YbFe2Ge2 (I4/mmm): calculated and measured properties

### Lattice constant c
| source | value | notes |
|---|---|---|
| DFT (r2SCAN) | 10.92 Å | calculated |
| DFT (PBEsol) | 10.37 Å | calculated |
| lab | 10.455 Å | powder XRD |

### Lattice constant a
| source | value | notes |
|---|---|---|
| DFT (r2SCAN) | 3.898 Å | calculated |
| DFT (PBEsol) | 3.857 Å | calculated |
| lab | 3.924 Å | CeAl2Ga2 type |
| lab | 3.936 Å | powder XRD |

### Debye temperature
| source | value | notes |
|---|---|---|
| DFT (r2SCAN) | 298 K | calculated |
| lab | 253 K | calorimetric, T^3 term of the heat capacity |

### Bulk modulus
| source | value | notes |
|---|---|---|
| DFT (r2SCAN) | 92.6 GPa | calculated |
| lab | 161 GPa | powder, 295 K, synchrotron XRD in a diamond anvil cell to 53 GPa |

### Band gap
| source | value | notes |
|---|---|---|
| HISS | 0.00 eV | calculated |
| DFT (r2SCAN) | 0.00 eV | calculated |
| DFT (PBEsol) | 0.00 eV | calculated |
| hybrid DFT (HSE06) | 0.00 eV | calculated |
| lab | 0 eV | a metal, no gap |